- FeSb$_2$Sc$_3$Y$_3$ (space group Amm2), -1% [010] uniaxial strain: PET-OMat-S (machine-learned potential) volume 24.4 Å³ per atom
- O$_2$Sn (space group P-3m1): LDA formation energy -1.74 eV/atom [expt.: O2Sn (rutile, P42/mnm): formation enthalpy = -138.8 kcal/mol]
- AlAsGaSb (space group Pmm2): PBEsol D$_{calc}$ 4.718 g/cc, average nearest-neighbor distance ⟨d$_{NN}$⟩ 2.526 Å, lattice parameter along the a axis 4.179 Å, unit cell dimension b 4.179 Å, lattice constant c 5.913 Å, average nearest-neighbor distance at the 4-coordinate As site 2.498 Å
- Ti2CSn (space group P63/mmc), on the lattice of Hf2CSn: PET-MAD-S 1.6 (machine-learned potential) lowest optical phonon frequency at Γ (imaginary shown as negative) 42.09 cm⁻¹
- zircon-type LuO$_4$P: PBEsol D$_{calc}$ 6.524 g/cc, average nearest-neighbor distance ⟨d$_{NN}$⟩ 1.665 Å, lattice parameter along the a axis 6.795 Å, lattice constant c 5.951 Å, average nearest-neighbor distance at the 8-coordinate Lu site 2.295 Å [expt.: density = 6.5 g/cm³ (single crystal, Ce-activated), a = 6.79, c = 5.956 Å (298 K, diffraction)]
- Ba2ZrTiO6 (space group P4/mmm), +2% uniaxial strain along [001], other dimensions held: r2SCAN E$_{strain}$ 4.629 meV per atom, tension-positive uniaxial stress 5.681 GPa
- RhRuZn$_2$ (space group Fm-3m): PBE D$_{calc}$ 10.06 g/cc, average nearest-neighbor distance ⟨d$_{NN}$⟩ 2.618 Å, lattice parameter along the a axis 6.047 Å, average nearest-neighbor distance at the 8-coordinate Rh site 2.618 Å
- AuCsSe (space group Cmcm): TPSS formation energy -0.73 eV/atom
- GeO$_6$Si$_2$ (space group C2): rigid-ion Morse (force field) volume 13.7 Å³ per atom
- AgFeO$_4$Pd$_2$ (space group C2/m): PBE density of electronic states g(E) within roughly 0.2 eV on either side of the Fermi level 0.615 states/eV per atom, near-E$_F$ spin polarization -25.18 %, maximum local spin moment 1.830 μB
- montroydite (HgO) (space group Pnma), +0.75% shear strain between [001] and [100]: PBE+D3(BJ) (remark: doubtful) electron band mass 1.25 m₀
- Ge2SbGaTe5 (space group P3m1): LDA volume 27.0 Å³ per atom
- WMoCuAl5 (space group P4/mmm), -0.8% biaxial strain in the (001) plane: PBE (remark: doubtful) density of electronic states g(E) within roughly 0.2 eV on either side of the Fermi level 0.128 states/eV per atom, ⟨σ$_∥$⟩ (tension positive) -2.990 GPa
- CNb$_2$Sb (space group P6$_3$/mmc), fixed Nb$_2$CAs cell: PBEsol density of electronic states g(E) within roughly 0.2 eV on either side of the Fermi level 0.405 states/eV per atom
- CdSn4SeTe4 (space group I4mm): PBE D$_{calc}$ 6.284 g/cc, average nearest-neighbor distance ⟨d$_{NN}$⟩ 3.077 Å, lattice parameter along the a axis 4.454 Å, lattice constant c 31.34 Å, average nearest-neighbor distance at the 6-coordinate Cd site 3.129 Å
- Co$_2$Si$_2$Zr (space group I4/mmm), +1.5% [001] uniaxial strain: PBE volume 13.6 Å³ per atom
- Na$_2$Pd$_3$Se$_4$ (space group Fddd): PET-OMAD-S (machine-learned potential) (remark: without LO-TO splitting) highest Γ-point phonon frequency 267 cm⁻¹
- Ga2AlN3 (space group Imm2), +1% uniaxial strain along [010]: r2SCAN hole effective mass (harmonic mean over directions) 0.577 m₀, E$_{strain}$ 1.046 meV per atom, tension-positive uniaxial stress 3.018 GPa
- Cu$_2$SeTe (space group P-6m2), ε$_{biax}$ = -3% in the (0001) plane, all other strains zero: MACE-MPA-0 (machine-learned potential) (remark: doubtful: it relaxed to a cell whose proportions differ from the given one's by over 8%) lowest optical phonon frequency at Γ (imaginary shown as negative) 90.78 cm⁻¹
- Nb2AlC MAX phase (space group P63/mmc): PBE density of electronic states g(E) within roughly 0.2 eV on either side of the Fermi level 0.400 states/eV per atom
- PdPtS$_2$ (space group C2/m): PET-MAD-S 1.6 (machine-learned potential) (remark: doubtful: it includes the strain energy of another functional's geometry) formation energy -0.23 eV/atom
- Cu3Au-type Pt$_3$Sn, at 2 gigapascals: PBE density of electronic states g(E) within roughly 0.2 eV on either side of the Fermi level 0.296 states/eV per atom, average Fermi velocity 3.027 10⁵ m/s, direction-averaged Drude plasma frequency 2.264 eV, orientationally averaged ρλ figure of merit 31.78 10⁻¹⁶ Ω m²
- In$_2$NSb (space group P3m1), fixed In$_2$NAs cell: LDA (remark: doubtful) average Fermi velocity 4.219 10⁵ m/s
- Al$_3$GaN$_4$ (space group P-43m), +2% (001) biaxial strain: GW (G₀W₀@PBEsol) calculated direct band gap 4.453 eV [expt.: Al0.75Ga0.25N (alloy, wurtzite, P63mc): band gap = 5.25 eV (film, 300 K, deep-UV photoluminescence)]
- α-Zr (space group P6$_3$/mmc), +2% (10-10) biaxial strain: EAM (force field) lowest optical phonon frequency at Γ (imaginary shown as negative) 84.06 cm⁻¹
- O$_2$Si (space group I4$_1$/amd), -1.6% [100] uniaxial strain: PBE (remark: without LO-TO splitting) highest Γ-point phonon frequency 948 cm⁻¹ [expt.: unstrained O2Si (P42/mnm): highest zone-centre phonon = 966.2 cm⁻¹ (Raman)]
- NbPtSe$_4$ (space group P2/m): GFN1-xTB (tight binding) volume 18.2 Å³ per atom
- CSi$_9$ (space group Imm2), strained +6.75% in shear between [001] and [010]: PBEsol average nearest-neighbor distance ⟨d$_{NN}$⟩ 2.167 Å, distance from carbon to the closest atom in its first coordination shell 1.901 Å, maximum first-shell C–neighbour separation r$_{max}$ 2.082 Å
- wurtzite ClCu (space group P6$_3$mc): PBE+D3(BJ) (remark: doubtful: the result may have an error that comes from the set-up or the analysis) bulk modulus K 45 GPa [expt.: ClCu (sphalerite, F-43m): bulk modulus = 39.3 GPa]
- CSi3 (space group P3m1): rSCAN density of electronic states g(E) within roughly 0.2 eV on either side of the Fermi level 0.177 states/eV per atom, average Fermi velocity 4.788 10⁵ m/s
- CN$_2$Nb$_2$V (space group P-3m1): MACE-MPA-0 (machine-learned potential) single-crystal elastic constant C44 177.0 GPa, Poisson's ratio (Voigt–Reuss–Hill average) 0.290, longitudinal acoustic velocity (polycrystalline average) 7.783 km/s, polycrystalline shear wave velocity 4.231 km/s, θ$_D$ from elastic constants 645.4 K
- SiGe (space group P63mc), -1.5% biaxial strain in the (11-20) plane: GFN1-xTB (tight binding) E$_{strain}$ 4.841 meV per atom, ⟨σ$_∥$⟩ (tension positive) -2.205 GPa